Calculated properties

Compound & Space group & System & Theory & Remark & Result & experiment \\
\hline
PbSb2O6 & R-3m & - & HSE06@PBE & - & calculated direct band gap 3.460 eV & - \\
ScIn$_{2}$AlO$_{6}$ & R3, #146 & - & SevenNet-l3i5 (machine-learned potential) & - & bulk modulus B 169 GPa & - \\
HgMgSe2 & P63mc & - & PBEsol & - & atomic volume 27.6 Å^3/atom & - \\
normal spinel Mg2SnO4 & Fd-3m & at 10 GPa & PBEsol & - & atomic volume 10.6 Å^3/atom & - \\
PZT 50/50 (Pb$_{2}$ZrTiO$_{6}$) & P4/mmm, #123 & - & PBE & - & unit-cell parameter a 4.094 Å; lattice constant c 8.107 Å; ρ 7.938 g/cc; average distance from each atom to its closest neighbor 2.163 Å & - \\
RuCo$_{2}$NiSi$_{8}$ & Pmmm, #47 & - & r2SCAN & - & unit-cell parameter a 3.754 Å; lattice parameter b 5.563 Å; lattice constant c 7.570 Å; ρ 5.276 g/cc; average distance from each atom to its closest neighbor 2.315 Å; minimum first-shell coordination distance d$_{min}$ of Ru 2.421 Å & - \\
D019 Ti3Ga & P63/mmc & - & LDA & - & atomic volume 15.3 Å^3/atom & volume 16.54 Å³/atom (diffraction) \\
YScAlN$_{3}$ & P3m1, #156 & +1.6% [1$\bar{1}$00] uniaxial strain, lateral dimensions fixed & PBE & - & calculated direct band gap 1.563 eV & - \\
InGaCdO$_{4}$ & R3m, #160 & constrained to the InGaZnO$_{4}$ lattice & HSEsol & - & calculated direct band gap 2.412 eV & - \\
PbCl2 & - & sheet, +1% uniaxial strain along a shortest lattice vector & RPBE & - & elastic strain energy 0.091 meV atom⁻¹; uniaxial stress as force per unit width (positive for tension) 0.161 N/m & - \\
TaNbC & P3m1 & P3m1 order with 17% unlike pairs & PET-OMat-S (machine-learned potential) & - & atomic volume 14.1 Å^3/atom & - \\
Hf$_{2}$Si$_{2}$PCl & P4mm, #99 & - & PET-OMAD-S (machine-learned potential) & - & elastic constant C$_{44}$ 87.38 GPa & - \\
InAlAsSb & Pm, #6 & uniaxial strain ∥ [100]: +0.75% & PET-MAD-S 1.6 (machine-learned potential) & - & elastic strain energy 0.326 meV atom⁻¹; uniaxial stress σ (positive in tension) 0.499 GPa & - \\
SnGeSe$_{2}$ & - & 2D slab, biaxially strained in plane by +1.5% & rev-vdW-DF2 & - & E$_{vac}$ − E$_{CBM}$ 4.11 eV & - \\
Al$_{4}$N$_{3}$P & P$\bar{4}$3m, #215 & - & PBE0 & doubtful & calculated electronic band gap 1.28 eV & - \\
Sr2RuFeO6 & P4/mmm & - & r2SCAN & - & magnetic moment per atom 0.65 Bohr magnetons per atom & - \\